Relaxed structures from a DFT study of interstitial Mn in Pb2ZrTiO6 (R3m)

They can include metastable forms and reference structures, such as a clean host or a free molecule. Learned potentials proposed many of the starting structures, and made any amorphous part.

A periodic cell (1 Mn, 36 O, 12 Pb, 6 Ti and 6 Zr atoms, charge +3, net moment 4 μB), relaxed in DD-RSH-CAM:
61
Lattice="5.7339 -6.621 -4.7477 -2.867 8.2762 -4.7477 5.7339 6.621 4.7477" pbc="T T T"
O 4.217 2.402 -7.615
Mn 1.374 4.099 -6.438
Ti 2.96 1.574 -6.281
O 2.698 3.302 -5.36
O 1.357 5.651 -5.369
O 4.241 0.808 -5.267
O 7.135 5.71 -5.333
O 4.344 5.788 -5.31
O 5.648 -1.719 -5.215
Pb 3.113 -1.573 -4.83
Pb 5.798 3.511 -4.83
Pb 2.961 8.181 -4.802
Zr 5.793 0.108 -3.88
Zr 2.866 4.945 -3.909
Zr 8.587 5.076 -3.87
Pb 6.332 -2.962 -2.91
O 7.216 -0.908 -2.851
O 4.188 -0.836 -2.873
O 4.286 4.003 -2.905
O 7.014 4.141 -2.886
O 2.741 6.672 -2.901
O 4.178 8.983 -2.927
O 5.656 1.764 -2.826
O 1.3 4.095 -2.782
O 8.479 6.777 -2.847
O 1.499 9.019 -2.823
O 7.139 9.194 -2.768
Pb 8.76 1.742 -2.492
Pb 3.116 1.79 -2.513
Pb 0.242 6.633 -2.476
Pb 5.814 6.713 -2.399
Ti 2.829 -1.556 -1.531
Ti 8.694 -1.62 -1.498
Ti 0.073 3.337 -1.477
Ti 5.781 3.334 -1.539
Ti 2.875 8.308 -1.52
O 8.594 -0.035 -0.565
O 4.255 2.511 -0.586
O 7.109 2.513 -0.564
O 9.983 2.454 -0.596
O 5.596 4.964 -0.586
O 1.43 7.428 -0.584
O 7.185 7.369 -0.559
O 4.277 7.461 -0.552
O 4.251 12.457 -0.557
O 2.843 -0.048 -0.522
O 1.313 2.45 -0.453
O 2.913 9.894 -0.537
Pb 3.154 5.029 -0.163
Pb 0.146 0.18 -0.062
Pb 5.373 9.743 0.167
Zr 8.51 1.63 0.702
Zr 2.972 1.613 0.857
Zr 5.838 6.568 0.869
O 2.815 3.389 1.853
O 7.236 5.604 1.906
O 4.246 5.69 1.876
O 5.616 8.319 1.894
O 4.266 10.661 1.902
O 8.666 3.255 1.988
Pb 5.837 3.38 2.341

A periodic cell (1 Mn, 36 O, 12 Pb, 6 Ti and 6 Zr atoms, charge +2, net moment 3 μB), relaxed in DD-RSH-CAM with forces of up to 0.16 eV/Å left:
61
Lattice="5.7339 -6.621 -4.7477 -2.867 8.2762 -4.7477 5.7339 6.621 4.7477" pbc="T T T"
O 4.207 2.414 -7.617
Mn 1.411 4.117 -6.424
Ti 2.958 1.593 -6.278
O 1.369 5.675 -5.35
O 4.23 0.813 -5.269
O 2.727 3.298 -5.34
O 7.154 5.739 -5.321
O 4.369 5.816 -5.269
O 5.641 -1.71 -5.243
Pb 3.159 -1.617 -4.844
Pb 5.816 3.486 -4.82
Pb 2.904 8.197 -4.79
Zr 5.798 0.102 -3.867
Zr 2.871 4.941 -3.924
Zr 8.598 5.068 -3.85
Pb 6.282 -2.983 -3.073
O 4.217 -0.846 -2.884
O 5.658 1.785 -2.854
O 4.284 4.018 -2.88
O 7.009 4.154 -2.879
O 2.716 6.673 -2.91
O 1.504 9.012 -2.854
O 4.183 8.971 -2.906
O 7.26 -0.833 -2.823
O 1.311 4.103 -2.778
O 8.475 6.772 -2.835
O 7.155 9.191 -2.773
Pb 8.782 1.678 -2.469
Pb 3.124 1.786 -2.511
Pb 0.211 6.573 -2.492
Pb 5.826 6.701 -2.404
Ti 0.073 3.32 -1.563
Ti 2.828 -1.584 -1.513
Ti 8.639 -1.637 -1.473
Ti 5.782 3.338 -1.526
Ti 2.833 8.293 -1.537
O 8.649 -0.023 -0.552
O 4.272 2.485 -0.586
O 7.114 2.496 -0.569
O 9.987 2.457 -0.577
O 5.618 4.953 -0.569
O 1.404 7.419 -0.601
O 4.23 7.422 -0.561
O 7.153 7.401 -0.561
O 2.839 9.885 -0.553
O 4.263 12.425 -0.55
O 2.874 -0.059 -0.527
O 1.319 2.447 -0.468
Pb 0.086 0.21 -0.063
Pb 3.16 5.084 -0.132
Pb 5.303 9.698 0.037
Zr 8.502 1.637 0.739
Zr 2.95 1.626 0.862
Zr 5.866 6.579 0.887
O 2.876 3.371 1.897
O 7.245 5.616 1.926
O 4.273 5.699 1.871
O 5.661 8.307 1.948
O 4.287 10.707 1.941
O 8.69 3.274 1.984
Pb 5.745 3.43 2.338

A periodic cell (1 Mn, 36 O, 12 Pb, 6 Ti and 6 Zr atoms, charge +1, net moment 2 μB), relaxed in DD-RSH-CAM:
61
Lattice="5.7339 -6.621 -4.7477 -2.867 8.2762 -4.7477 5.7339 6.621 4.7477" pbc="T T T"
O 4.204 2.435 -7.664
Ti 3.007 1.59 -6.273
Pb 0.548 3.595 -5.507
O 5.692 -1.71 -5.364
O 4.319 0.804 -5.32
O 2.902 3.257 -5.329
O 4.364 5.729 -5.34
O 7.173 5.702 -5.269
O 1.439 5.803 -5.306
Pb 2.985 -1.794 -4.806
Pb 5.862 3.294 -4.735
Pb 2.9 8.227 -4.739
Zr 5.689 -0.053 -3.96
Zr 2.965 4.934 -3.884
Zr 8.645 5.005 -3.87
O 4.207 -0.978 -2.91
O 7.221 -0.908 -2.896
O 5.787 1.68 -2.906
O 4.403 3.969 -2.88
O 2.843 6.652 -2.916
O 1.498 9 -2.929
O 4.258 9.001 -2.89
O 1.454 4.051 -2.848
O 7.076 4.114 -2.842
O 8.578 6.721 -2.847
O 7.166 8.97 -2.825
Pb 6.048 -3.207 -2.517
Pb 2.919 1.881 -2.471
Pb 0.28 6.537 -2.495
Pb 5.979 6.78 -2.46
Pb 8.14 1.348 -2.399
Ti 2.884 8.239 -1.591
Ti 8.747 -1.749 -1.482
Ti 2.928 -1.558 -1.514
Ti 0.022 3.272 -1.51
Ti 5.742 3.377 -1.49
O 2.867 -0.01 -0.582
O 1.406 2.404 -0.605
O 4.275 2.507 -0.602
O 1.425 7.35 -0.582
O 7.238 7.391 -0.569
O 4.326 12.44 -0.565
O 8.624 -0.117 -0.537
O 7.119 2.474 -0.535
O 10.092 2.499 -0.482
O 5.707 4.927 -0.53
O 4.363 7.508 -0.348
O 3.01 9.878 -0.349
Pb 0.148 0.079 -0.061
Pb 2.961 5.017 0.015
Mn 4.335 9.064 0.745
Zr 2.937 1.65 0.849
Zr 8.659 1.602 0.766
Zr 5.841 6.557 0.863
O 8.507 3.294 1.896
O 2.777 3.381 1.87
O 4.272 5.623 1.894
O 7.258 5.63 1.911
O 5.657 8.324 1.884
O 4.373 10.586 1.872
Pb 6.039 3.374 2.283

A periodic cell (1 Mn, 36 O, 12 Pb, 6 Ti and 6 Zr atoms, charge +1, net moment 4 μB), relaxed in DD-RSH-CAM with forces of up to 0.14 eV/Å left:
61
Lattice="5.7339 -6.621 -4.7477 -2.867 8.2762 -4.7477 5.7339 6.621 4.7477" pbc="T T T"
O 4.179 2.474 -7.657
Ti 2.994 1.575 -6.282
Pb 0.563 3.617 -5.507
O 2.811 3.285 -5.357
O 5.731 -1.707 -5.326
O 4.31 0.819 -5.305
O 1.409 5.713 -5.328
O 4.35 5.748 -5.346
O 7.154 5.767 -5.253
Pb 2.974 -1.766 -4.816
Pb 5.978 3.303 -4.765
Pb 2.887 8.261 -4.742
Zr 5.689 -0.049 -3.959
Zr 3 4.926 -3.899
Zr 8.665 5.026 -3.839
O 4.221 -0.986 -2.897
O 7.254 -0.845 -2.89
O 5.87 1.676 -2.893
O 4.412 3.964 -2.87
O 2.818 6.643 -2.942
O 8.588 6.767 -2.854
O 1.488 9.022 -2.927
O 4.229 8.997 -2.91
O 1.472 4.059 -2.834
O 7.089 4.128 -2.85
O 7.128 8.994 -2.763
Pb 6.072 -3.212 -2.542
Pb 2.845 1.9 -2.473
Pb 0.279 6.471 -2.508
Pb 8.137 1.349 -2.363
Pb 5.914 6.748 -2.394
Ti 2.863 8.229 -1.619
Ti 8.745 -1.74 -1.502
Ti 2.9 -1.566 -1.521
Ti 0.012 3.27 -1.509
Ti 5.734 3.362 -1.503
O 8.575 -0.06 -0.594
O 2.854 -0.034 -0.56
O 1.426 2.417 -0.587
O 7.144 2.412 -0.582
O 4.293 2.478 -0.604
O 1.435 7.348 -0.59
O 7.257 7.347 -0.555
O 4.3 12.457 -0.553
O 10.113 2.501 -0.458
O 5.761 4.875 -0.518
O 4.382 7.335 -0.465
O 2.861 9.967 -0.447
Pb 0.167 0.077 -0.083
Pb 2.988 5.095 -0.022
Mn 4.296 9.035 0.687
Zr 8.657 1.6 0.779
Zr 2.931 1.671 0.852
Zr 5.858 6.552 0.891
O 2.784 3.392 1.894
O 4.285 5.628 1.892
O 7.297 5.6 1.897
O 5.763 8.277 1.947
O 4.386 10.691 1.945
O 8.527 3.25 1.959
Pb 5.983 3.311 2.337

A periodic cell (1 Mn, 36 O, 12 Pb, 6 Ti and 6 Zr atoms, net moment 1 μB), relaxed in DD-RSH-CAM with forces of up to 0.15 eV/Å left:
61
Lattice="5.7339 -6.621 -4.7477 -2.867 8.2762 -4.7477 5.7339 6.621 4.7477" pbc="T T T"
O 4.312 2.356 -7.628
Mn 1.455 4.119 -6.374
Ti 2.831 1.626 -6.31
O 4.351 0.675 -5.315
O 2.808 3.396 -5.278
O 1.413 5.679 -5.302
O 7.127 5.712 -5.327
O 4.392 5.855 -5.274
O 5.647 -1.764 -5.194
Pb 3.14 -1.456 -4.878
Pb 5.638 3.558 -4.8
Pb 3.012 8.149 -4.78
Zr 5.807 0.144 -3.89
Zr 8.564 5.025 -3.862
Zr 2.761 4.924 -3.833
Pb 6.261 -2.963 -3.098
O 4.243 -0.754 -2.912
O 4.351 4.118 -2.9
O 7.01 4.101 -2.869
O 2.905 6.708 -2.906
O 1.536 8.989 -2.884
O 4.239 8.986 -2.929
O 7.266 -0.839 -2.85
O 5.631 1.806 -2.848
O 8.621 6.675 -2.849
O 7.198 9.227 -2.772
O 1.342 4.046 -2.725
Pb -0.146 6.76 -2.459
Pb 3.082 1.649 -2.437
Pb 8.794 1.646 -2.448
Pb 5.622 6.631 -2.419
Ti 2.879 -1.626 -1.569
Ti 2.788 8.266 -1.558
Ti 8.642 -1.646 -1.479
Ti 0.038 3.331 -1.537
Ti 5.798 3.333 -1.531
O 8.62 -0.006 -0.575
O 2.743 0.115 -0.58
O 4.249 2.538 -0.609
O 9.97 2.453 -0.602
O 5.596 4.96 -0.586
O 1.443 7.412 -0.617
O 4.26 7.408 -0.582
O 2.885 9.856 -0.584
O 7.106 2.497 -0.55
O 7.159 7.364 -0.533
O 4.183 12.378 -0.519
O 1.28 2.458 -0.406
Pb 0.268 0.121 -0.106
Pb 3.119 5.057 -0.113
Pb 5.273 9.686 0.02
Zr 8.562 1.653 0.745
Zr 2.989 1.641 0.84
Zr 5.842 6.577 0.872
O 2.856 3.395 1.88
O 7.211 5.612 1.883
O 4.244 5.709 1.853
O 4.316 10.685 1.944
O 8.717 3.25 2.021
O 5.656 8.284 1.962
Pb 5.83 3.422 2.383

A periodic cell (1 Mn, 36 O, 12 Pb, 6 Ti and 6 Zr atoms, charge -1), relaxed in DD-RSH-CAM with forces of up to 0.11 eV/Å left:
61
Lattice="5.7339 -6.621 -4.7477 -2.867 8.2762 -4.7477 5.7339 6.621 4.7477" pbc="T T T"
O 4.292 2.366 -7.652
Mn 1.456 4.105 -6.363
Ti 2.79 1.642 -6.208
O 5.514 -1.631 -5.511
O 4.337 0.806 -5.314
O 7.166 5.747 -5.286
O 4.352 5.937 -5.296
O 2.931 3.216 -5.18
O 1.343 5.859 -5.206
Pb 2.916 -1.501 -4.815
Pb 5.551 3.341 -4.754
Zr 5.763 0.019 -3.887
Zr 2.716 4.914 -3.946
Zr 8.518 4.959 -3.864
Pb 6.079 -2.925 -3.016
O 4.239 -0.87 -2.899
O 5.632 1.786 -2.908
O 4.415 4.215 -2.925
O 2.983 6.714 -2.862
O 4.268 9.038 -2.924
O 7.089 4.038 -2.845
O 8.716 6.64 -2.814
O 1.565 9.045 -2.848
O 1.407 4.072 -2.747
O 7.28 9.003 -2.741
O 7.375 -0.418 -2.605
Pb 5.436 6.467 -2.498
Pb -0.225 6.594 -2.471
Pb 8.522 1.591 -2.407
Pb 2.86 1.653 -2.41
Ti -0.045 3.316 -1.584
Ti 2.787 8.228 -1.56
Ti 2.842 -1.695 -1.501
Ti 5.754 3.288 -1.484
Ti 8.657 -1.572 -1.407
O 2.799 0.042 -0.607
O 7.112 2.412 -0.57
O 4.261 2.512 -0.6
O 5.749 4.923 -0.57
O 1.495 7.415 -0.556
O 4.347 7.514 -0.556
O 2.972 9.908 -0.613
O 4.245 12.497 -0.568
O 1.345 2.518 -0.494
O 10.052 2.525 -0.525
O 7.281 7.364 -0.478
O 8.772 -0.005 -0.43
Pb 0.166 0.047 -0.022
Pb 5.907 -0.035 -0.04
Pb 2.708 4.896 0.005
Pb 5.351 9.647 -0.049
Zr 2.936 1.619 0.889
Zr 8.7 1.668 0.92
Zr 5.724 6.53 0.872
O 4.381 10.653 1.76
O 2.86 3.377 1.907
O 4.267 5.687 1.932
O 7.249 5.722 1.87
O 5.716 8.339 1.852
O 8.573 3.396 2.012
Pb 5.75 3.329 2.363

A periodic cell (1 Mn, 36 O, 12 Pb, 6 Ti and 6 Zr atoms, charge -1, net moment 4 μB), relaxed in DD-RSH-CAM:
61
Lattice="5.7339 -6.621 -4.7477 -2.867 8.2762 -4.7477 5.7339 6.621 4.7477" pbc="T T T"
O 4.28 2.362 -7.652
Mn 1.74 4.224 -6.535
Ti 2.826 1.568 -6.243
O 5.377 -1.661 -5.514
O 4.505 0.916 -5.313
O 7.248 5.795 -5.322
O 1.434 5.865 -5.246
O 2.979 3.329 -5.13
O 4.417 5.955 -5.127
Pb 5.389 3.282 -4.872
Pb 2.915 -1.633 -4.755
Pb 5.73 -6.436 -4.723
Zr 5.73 0.059 -3.923
Zr 8.472 4.907 -3.867
Zr 2.779 4.96 -3.8
Pb 6.409 -2.787 -3.34
O 4.189 -0.815 -2.904
O 5.669 1.796 -2.909
O 4.24 8.998 -2.855
O 4.374 4.122 -2.812
O 7.088 4.062 -2.782
O 8.76 6.583 -2.829
O 7.2 9.071 -2.836
O 1.4 4.085 -2.707
O 2.949 6.694 -2.742
O 1.486 9.026 -2.696
Pb 8.41 1.551 -2.508
Pb -0.313 6.553 -2.542
Pb 2.834 1.756 -2.389
Pb 5.58 6.637 -2.415
O 7.136 -0.439 -2.314
Ti -0.139 3.281 -1.626
Ti 2.784 8.251 -1.611
Ti 2.806 -1.61 -1.461
Ti 5.704 3.32 -1.509
Ti 8.661 -1.607 -1.38
O 2.847 0.004 -0.565
O 7.108 2.352 -0.591
O 4.272 2.453 -0.575
O 10.024 2.465 -0.58
O 2.997 9.919 -0.592
O 4.343 12.408 -0.556
O 1.333 2.49 -0.473
O 5.756 4.879 -0.512
O 7.23 7.306 -0.465
O 4.42 7.529 -0.535
Pb 5.822 -0.207 -0.366
O 8.823 -0.037 -0.419
O 1.649 7.341 -0.395
Pb 2.855 5.165 -0.244
Pb 5.343 9.676 -0.096
Zr 8.501 1.624 0.802
Zr 2.96 1.61 0.913
Zr 5.74 6.545 0.894
O 4.109 5.754 1.849
O 4.363 10.59 1.753
O 8.621 3.341 1.931
O 5.754 8.327 1.876
O 2.847 3.315 2.015
O 7.191 5.65 1.962
Pb 5.777 3.352 2.375

A periodic cell (1 Mn, 36 O, 12 Pb, 6 Ti and 6 Zr atoms, charge +2, net moment 5 μB), relaxed in DD-RSH-CAM with forces of up to 0.16 eV/Å left:
61
Lattice="5.7339 -6.621 -4.7477 -2.867 8.2762 -4.7477 5.7339 6.621 4.7477" pbc="T T T"
O 4.233 2.392 -7.612
Mn 1.384 4.094 -6.421
Ti 2.978 1.579 -6.238
O 4.28 0.777 -5.288
O 2.843 3.226 -5.271
O 7.141 5.741 -5.326
O 1.358 5.813 -5.276
O 4.358 5.798 -5.288
O 5.645 -1.742 -5.196
Pb 3.077 -1.646 -4.779
Pb 5.741 3.509 -4.814
Pb 2.935 8.148 -4.807
Zr 5.778 0.101 -3.896
Zr 2.858 4.941 -3.896
Zr 8.576 5.057 -3.863
Pb 6.308 -2.967 -2.986
O 7.201 -0.921 -2.864
O 4.189 -0.826 -2.873
O 5.631 1.768 -2.85
O 4.304 4.037 -2.88
O 7.018 4.13 -2.887
O 2.773 6.673 -2.875
O 4.188 8.977 -2.923
O 7.149 9.055 -2.885
O 1.316 4.107 -2.76
O 8.523 6.738 -2.837
O 1.5 9 -2.837
Pb 8.728 1.698 -2.468
Pb 3.11 1.769 -2.514
Pb 0.218 6.625 -2.494
Pb 5.85 6.764 -2.422
Ti 8.67 -1.64 -1.495
Ti 2.852 -1.547 -1.486
Ti 0.066 3.328 -1.497
Ti 5.773 3.342 -1.535
Ti 2.868 8.296 -1.53
O 8.574 -0.017 -0.622
O 4.251 2.525 -0.585
O 7.107 2.483 -0.606
O 9.971 2.455 -0.607
O 5.624 4.953 -0.559
O 1.438 7.422 -0.586
O 7.191 7.386 -0.563
O 4.288 7.477 -0.554
O 4.266 12.454 -0.559
O 2.853 0.004 -0.542
O 2.94 9.892 -0.549
O 1.297 2.471 -0.43
Pb 3.172 5.035 -0.165
Pb 0.068 0.161 0.002
Pb 5.332 9.732 0.129
Zr 8.506 1.63 0.726
Zr 2.962 1.613 0.858
Zr 5.838 6.579 0.877
O 8.56 3.326 1.883
O 2.796 3.391 1.857
O 4.238 5.702 1.857
O 7.225 5.659 1.926
O 5.63 8.344 1.885
O 4.293 10.671 1.886
Pb 5.89 3.42 2.327

A periodic cell (1 Mn, 36 O, 12 Pb, 6 Ti and 6 Zr atoms, charge +6, net moment 3 μB), relaxed in DD-RSH-CAM with forces of up to 0.13 eV/Å left:
61
Lattice="5.7339 -6.621 -4.7477 -2.867 8.2762 -4.7477 5.7339 6.621 4.7477" pbc="T T T"
O 4.266 2.3 -7.598
Pb 2.272 4.536 -7.018
Ti 3.058 1.502 -6.274
O 2.854 3.263 -5.373
O 7.191 5.857 -5.415
O 4.423 0.781 -5.303
O 1.481 5.736 -5.312
O 5.799 -1.859 -5.055
O 4.474 5.715 -5.081
Pb 2.979 -1.772 -4.795
Pb 5.769 3.47 -4.826
Mn 7.052 -2.652 -3.914
Zr 8.622 4.991 -3.898
Zr 5.675 0.017 -3.802
Zr 2.911 4.882 -3.831
O 3.09 -3.275 -2.888
O 4.298 3.749 -2.914
O 6.997 4.212 -2.908
O 8.543 6.732 -2.871
O 4.146 9.092 -2.936
O 7.251 9.152 -2.923
O 7.062 -1.177 -2.799
O 4.15 -0.755 -2.763
O 1.361 4.047 -2.822
O 5.943 1.636 -2.682
O 1.477 8.788 -2.749
Pb 8.633 1.637 -2.593
O 3.049 6.406 -2.49
Pb 5.994 6.646 -2.535
Pb 2.947 1.807 -2.422
Pb 0.269 6.633 -2.405
Ti -0.093 3.239 -1.609
Ti 3.008 8.53 -1.62
Ti 2.84 -1.592 -1.487
Ti 5.736 3.244 -1.532
Ti 8.498 -1.734 -1.434
O 8.425 0.012 -0.692
O 5.374 5.028 -0.709
O 10.009 2.444 -0.635
O 7.307 7.334 -0.555
O 4.344 12.34 -0.579
O 2.815 -0.088 -0.471
O 4.406 2.269 -0.53
O 7.176 2.715 -0.495
O 4.439 7.665 -0.529
O 2.847 9.947 -0.545
O 1.415 2.538 -0.352
Pb 3.367 5.813 -0.429
O 1.679 7.145 -0.386
Pb 5.697 0.035 -0.336
Pb 0.086 0.055 -0.025
Pb 5.682 10.043 -0.035
Zr 8.524 1.59 0.692
Zr 2.96 1.516 0.924
Zr 5.958 6.742 0.856
O 4.106 5.823 1.571
O 2.715 3.328 1.885
O 7.182 5.55 1.901
O 4.383 10.694 1.919
O 5.819 8.337 1.993
Pb 5.744 3.578 2.244

A periodic cell (36 O, 12 Pb, 6 Ti and 6 Zr atoms), relaxed in DD-RSH-CAM:
60
Lattice="5.7339 -6.621 -4.7477 -2.867 8.2762 -4.7477 5.7339 6.621 4.7477" pbc="T T T"
O 4.256 2.442 -7.648
Ti 2.819 1.66 -6.232
O 5.712 -1.657 -5.34
O 4.307 0.84 -5.334
O 2.923 3.311 -5.332
O 1.428 5.804 -5.318
O 4.313 5.805 -5.329
O 7.162 5.81 -5.31
Pb 5.637 3.286 -4.731
Zr 5.706 -0.003 -3.869
Zr 2.819 4.971 -3.861
Zr 8.542 4.957 -3.867
O 4.189 -0.887 -2.876
O 7.217 -0.881 -2.88
O 5.69 1.748 -2.886
O 1.363 4.057 -2.861
O 4.363 4.094 -2.891
O 7.079 4.066 -2.859
O 2.953 6.71 -2.864
O 8.703 6.711 -2.877
O 4.278 9.043 -2.903
O 7.288 9.038 -2.868
O 1.562 9.057 -2.857
Pb 5.844 -3.288 -2.393
Pb 8.571 1.626 -2.394
Pb 2.875 1.726 -2.382
Pb -0.204 6.567 -2.429
Pb 5.565 6.653 -2.408
Ti 8.641 -1.664 -1.482
Ti 2.907 -1.636 -1.482
Ti 0.001 3.305 -1.49
Ti 5.744 3.33 -1.485
Ti 2.802 8.279 -1.477
O 2.838 -0.005 -0.575
O 8.576 -0.004 -0.592
O 1.402 2.485 -0.571
O 4.288 2.492 -0.589
O 7.129 2.478 -0.574
O 10.028 2.493 -0.591
O 5.713 4.955 -0.577
O 4.31 7.464 -0.585
O 7.201 7.461 -0.553
O 2.932 9.929 -0.574
O 4.316 12.426 -0.587
O 1.479 7.471 -0.529
Pb 0.113 0.011 0.009
Pb 5.825 0.019 0.014
Pb 2.834 4.982 0.03
Pb 8.566 4.967 0.025
Pb 5.64 9.929 0.013
Zr 2.929 1.66 0.902
Zr 8.665 1.654 0.883
Zr 5.717 6.631 0.885
O 4.392 10.757 1.848
O 2.823 3.415 1.868
O 8.553 3.399 1.865
O 7.21 5.717 1.863
O 4.191 5.755 1.867
O 5.689 8.38 1.867
Pb 5.887 3.343 2.342

A periodic cell (36 O, 12 Pb, 6 Ti and 6 Zr atoms), relaxed in HSE06 with forces of up to 0.11 eV/Å left:
60
Lattice="5.7339 -6.621 -4.7477 -2.867 8.2762 -4.7477 5.7339 6.621 4.7477" pbc="T T T"
O 4.283 2.399 -7.632
Ti 2.796 1.67 -6.221
O 5.638 -1.662 -5.295
O 4.287 0.846 -5.322
O 2.913 3.32 -5.32
O 1.444 5.813 -5.326
O 4.337 5.798 -5.309
O 7.177 5.808 -5.329
Pb 2.968 -1.649 -4.758
Pb 5.596 3.348 -4.766
Pb 2.937 8.277 -4.745
Zr 5.788 0.011 -3.881
Zr 2.776 4.956 -3.861
Zr 8.517 4.987 -3.857
O 4.191 -0.827 -2.894
O 5.605 1.752 -2.865
O 4.34 4.126 -2.904
O 2.954 6.707 -2.875
O 8.671 6.714 -2.855
O 1.551 9.048 -2.873
O 4.267 9.036 -2.878
O 7.294 9.062 -2.872
O 7.217 -0.909 -2.85
O 1.306 4.068 -2.836
O 7.044 4.071 -2.847
Pb 5.498 6.622 -2.463
Pb 5.838 -3.244 -2.413
Pb 3.064 1.619 -2.447
Pb 8.781 1.702 -2.447
Pb -0.215 6.698 -2.441
Ti 2.879 -1.65 -1.48
Ti 8.619 -1.62 -1.482
Ti 0.058 3.331 -1.479
Ti 5.788 3.317 -1.481
Ti 2.812 8.3 -1.475
O 2.871 0.003 -0.584
O 8.604 -0.001 -0.57
O 4.259 2.511 -0.588
O 9.99 2.497 -0.586
O 5.634 4.964 -0.568
O 4.283 7.466 -0.573
O 2.915 9.932 -0.568
O 4.331 12.408 -0.553
O 1.353 2.475 -0.509
O 7.103 2.489 -0.523
O 1.44 7.473 -0.548
O 7.181 7.476 -0.522
Pb 0.064 0.065 -0.001
Pb 2.975 4.949 -0.013
Pb 5.566 9.935 -0.015
Zr 2.917 1.665 0.876
Zr 8.639 1.67 0.892
Zr 5.771 6.626 0.869
O 4.313 10.706 1.848
O 2.866 3.405 1.866
O 8.605 3.416 1.876
O 4.204 5.75 1.856
O 7.204 5.706 1.897
O 5.59 8.362 1.879
Pb 5.803 3.394 2.33

A periodic cell (1 Mn, 36 O, 12 Pb, 6 Ti and 6 Zr atoms, charge +1, net moment 4 μB), relaxed in DD-RSH-CAM with forces of up to 0.15 eV/Å left:
61
Lattice="5.7339 -6.621 -4.7477 -2.867 8.2762 -4.7477 5.7339 6.621 4.7477" pbc="T T T"
O 4.222 2.402 -7.67
Ti 3.005 1.589 -6.278
Pb 0.554 3.575 -5.466
O 5.709 -1.707 -5.373
O 4.309 0.789 -5.318
O 2.921 3.263 -5.348
O 4.352 5.75 -5.337
O 7.165 5.694 -5.266
O 1.432 5.801 -5.304
Pb 2.991 -1.791 -4.808
Pb 5.864 3.285 -4.737
Pb 2.916 8.227 -4.743
Zr 5.699 -0.055 -3.956
Zr 2.968 4.937 -3.877
Zr 8.641 5 -3.868
O 4.218 -0.991 -2.916
O 7.235 -0.902 -2.897
O 5.765 1.673 -2.893
O 1.453 4.022 -2.874
O 4.411 3.979 -2.882
O 2.836 6.645 -2.9
O 1.507 9.005 -2.936
O 4.271 8.981 -2.891
O 7.083 4.089 -2.843
O 8.567 6.708 -2.838
O 7.187 8.981 -2.835
Pb 6.04 -3.216 -2.511
Pb 2.932 1.86 -2.473
Pb 0.262 6.563 -2.494
Pb 5.968 6.785 -2.459
Pb 8.144 1.372 -2.385
Ti 2.885 8.24 -1.591
Ti 8.741 -1.745 -1.48
Ti 2.929 -1.57 -1.515
Ti 0.031 3.275 -1.515
Ti 5.743 3.384 -1.492
O 2.878 -0.002 -0.6
O 1.395 2.396 -0.599
O 4.265 2.525 -0.603
O 1.407 7.376 -0.585
O 7.225 7.42 -0.57
O 4.314 12.463 -0.56
O 8.63 -0.11 -0.544
O 7.104 2.472 -0.525
O 10.079 2.519 -0.484
O 5.713 4.946 -0.547
O 3.016 9.885 -0.362
O 4.35 7.5 -0.343
Pb 0.146 0.069 -0.069
Pb 2.97 5.019 0.015
Mn 4.324 9.06 0.742
Zr 8.667 1.613 0.778
Zr 2.94 1.652 0.847
Zr 5.84 6.559 0.867
O 8.508 3.294 1.914
O 2.768 3.373 1.88
O 4.285 5.601 1.891
O 7.266 5.637 1.898
O 5.634 8.317 1.891
O 4.375 10.586 1.863
Pb 6.029 3.376 2.288

A periodic cell (1 Mn, 36 O, 12 Pb, 6 Ti and 6 Zr atoms, charge -1, net moment 2 μB), relaxed in DD-RSH-CAM with forces of up to 0.17 eV/Å left:
61
Lattice="5.7339 -6.621 -4.7477 -2.867 8.2762 -4.7477 5.7339 6.621 4.7477" pbc="T T T"
O 4.348 2.301 -7.585
Mn 1.489 4.153 -6.358
Ti 2.816 1.596 -6.275
O 7.176 5.75 -5.369
O 4.379 0.732 -5.287
O 2.97 3.339 -5.168
O 1.515 5.856 -5.151
O 4.444 5.871 -5.168
O 5.641 -1.736 -5.004
Pb 3.094 -1.592 -4.766
Pb 5.444 3.465 -4.84
Pb 2.872 8.001 -4.834
Zr 5.805 0.104 -3.916
Zr 8.485 4.995 -3.893
Zr 2.752 4.907 -3.774
Pb 6.245 -2.99 -3.171
O 4.164 -0.733 -2.851
O 4.402 4.154 -2.86
O 8.687 6.665 -2.878
O 4.265 8.98 -2.88
O 7.239 9.129 -2.904
O 7.187 -0.907 -2.778
O 5.562 1.782 -2.813
O 7.047 4.082 -2.831
O 2.968 6.705 -2.808
O 1.555 9.01 -2.822
O 1.389 4.07 -2.664
Pb -0.279 6.735 -2.512
Pb 5.562 6.673 -2.459
Pb 3.08 1.553 -2.419
Pb 8.72 1.648 -2.437
Ti -0.02 3.307 -1.582
Ti 5.78 3.327 -1.55
Ti 2.776 8.259 -1.557
Ti 2.843 -1.651 -1.529
Ti 8.609 -1.655 -1.483
O 8.63 0.007 -0.621
O 7.083 2.484 -0.564
O 9.909 2.458 -0.619
O 4.222 2.605 -0.563
O 5.576 4.967 -0.583
O 4.31 7.476 -0.575
O 2.983 9.884 -0.559
O 4.255 12.395 -0.557
O 2.914 0.106 -0.517
O 7.164 7.365 -0.539
O 1.488 7.45 -0.522
O 1.29 2.428 -0.245
Pb 3.144 4.956 -0.145
Pb 0.118 0.197 -0.009
Pb 5.243 9.699 0.024
Zr 8.504 1.626 0.76
Zr 5.805 6.577 0.844
Zr 2.979 1.634 0.851
O 4.213 5.687 1.818
O 5.548 8.319 1.835
O 4.294 10.69 1.821
O 8.644 3.333 1.886
O 2.788 3.401 1.914
O 7.173 5.682 1.904
Pb 5.845 3.457 2.355
